Calculated properties

CuGePSe (Pca21)
functional: r²SCAN+rVV10
atomic volume: 20.0 A^3/atom

La2MgTiO6 (P21/c)
functional: r²SCAN
bulk modulus K: 158 GPa

Al2CTe (I-42d)
functional: HSE06
theoretical direct band gap: 1.38 eV

AgMg2GaTe4 (I-4)
functional: the study of doping limits (r²SCAN, against HSE06's band edges)
VBM-referenced Fermi energy at the hole-doping limit: 0.46 eV
n-type dopability limit below the conduction-band minimum (CBM): 0.611 eV

ScGa(BO3)2 (R-3), neutral O vacancy (V_O)
functional: r²SCAN
change in net spin moment caused by a single vacancy: 0.00 Bohr magnetons

Cs4Sc4AsP7S28 (P1)
functional: HSEsol
formation enthalpy: -0.96 eV atom⁻¹

Na3Mo2N5 (I41), (110) surface
functional: r²SCAN
remark: perhaps lowered by a distortion
surface energy γ: 1.04 J/m2

pyrophanite (MnTiO3)
functional: HSE06
atomic volume: 10.8 A^3/atom
lab value: volume 10.89 Å³/atom (diffraction)

Pb2Ti3O8 (C2/m)
functional: DD-r²SCANH with spin-orbit coupling
theoretical band gap: 3.55 eV

Ca4Bi2O (001) surface (I4/mmm)
functional: r²SCAN+rVV10
valence band maximum below the vacuum level: 3.75 eV

Rh4SnSb3 (Pm)
functional: r²SCAN+rVV10
formation enthalpy: -0.56 eV atom⁻¹

Ti2V2C3 (C2/m)
functional: r²SCAN
elongation ratio of the Wulff shape: 1.04
flatness of the equilibrium crystal shape: 1.04
percentage area of the main crystallographic form in the equilibrium habit: 64 %
weighted surface energy γ̄ (Wulff shape): 2.233 J/m2
formation energy at a particle size of 5 nm: -0.601 eV atom⁻¹
equilibrium morphology sphericity: 0.83